Computed values

| compound | space group | functional | volume [Å³/atom] | measured |
|---|---|---|---|---|
| LaTaO$_{4}$ | No. 15 | HSEsol | 13.4 | LaTaO4 (Cmc21): volume 13.70 Å³/atom (diffraction) |
| VIr$_{4}$Zn$_{3}$ | No. 59 | DFT (r2SCAN) | 13.6 | - |